First-principles data

Crystal; Space group; System; Functional; Remark; Result; experiment
PbSiGe16C2; Pm; -; OFR2; -; mean density of states in a window of roughly ±0.4 eV centred on EF 0.150 states/eV per atom; -
(100)-oriented Ni3GeSe4 surface; I-42m; slab thickness = 10.7 Å; vdW-DF-cx; doubtful: it includes the strain energy of another functional's geometry; surface formation energy 0.69 J/m²; -
SnSb2Te4; R-3m; As incorporated on the Sn sublattice, 1 of 4 replaced; optB86b-vdW; doubtful: it includes the strain energy of another functional's geometry; substitutional energy 1.32 eV; -
Hf2Mo3Si4; P2_1/c; -; PET-OMAD-S (machine-learned potential); -; "shear modulus (VRH average) 90.86 GPa; E_VRH 234.2 GPa; Poisson's ratio (Hill) 0.289; longitudinal wave velocity of the polycrystalline aggregate 5.769 km/s; polycrystalline transverse sound velocity 3.145 km/s; θD from the mean sound velocity 421.5 K"; -
MnCoPtAl; F-43m; (110) surface, 8.4 Å film; GAM; doubtful: it includes the strain energy of another functional's geometry; surface formation energy 2.01 J/m²; -
(010)-oriented ordered In0.2Al0.8P0.8As0.2 surface; Imm2; slab thickness = 7.9 Å; HSEsol+SOC; -; ionization potential 5.59 eV; -
(11-20)-oriented BiGaTeO6 surface; P312; slab thickness = 10.4 Å; HSE06 hybrid DFT; -; calculated Eg 3.58 eV; bulk BiGaTeO6 (P312): band gap = 3.49 eV (298 K, UV-vis diffuse reflectance)
(010)-oriented WInO4 surface; Cmmm; slab thickness = 3.5 Å; HSE06 hybrid DFT; -; mean density of states in a window of roughly ±0.2 eV centred on EF 0.477 states/eV per atom; -
TeSe2; -; S incorporated on the Se sublattice in a sheet, 1 of 24 replaced; HSE06 hybrid DFT; -; electron affinity (EA) 3.55 eV; -
(110)-oriented MgPtAgGa surface; F-43m; slab thickness = 6.7 Å; HSE06 hybrid DFT; doubtful: it includes the strain energy of another functional's geometry; surface formation energy 0.90 J/m²; -
α-Zn3V2O8; -; W incorporated on the Zn sublattice (site 2 of 2), 1 of 6 replaced; r2SCAN meta-GGA; -; M_tot per cell 4 Bohr magnetons; -
(0001)-oriented ScIr2Ga4 surface; R-3m; slab thickness = 20.7 Å; r2SCAN+D3(BJ)+SOC; -; calculated Eg 0.00 eV; -
ordered W0.5Mo0.5S2; -; Sc incorporated on the Mo sublattice in a sheet, 1 of 6 replaced; MACE-MPA-0 (machine-learned potential); -; substitutional energy -0.55 eV; -
Sb2SSeTe; -; Pb incorporated on the Sb sublattice (site 4 of 6) in a sheet, 1 of 18 replaced; HSE06 hybrid DFT; doubtful: the cells may differ in a second way, such as a distortion that only some of them made, so their differences needn't come from the stated change; work function 5.82 eV; -
TaSe2H; Cm; -; mBEEF; -; calculated Eg 1.98 eV; -
Nb2Pt; -; (101) film, about 12 Å thick, with Hf for the outermost Nb; DFT (PBEsol); -; mean density of states in a window of roughly ±0.2 eV centred on EF 1.081 states/eV per atom; -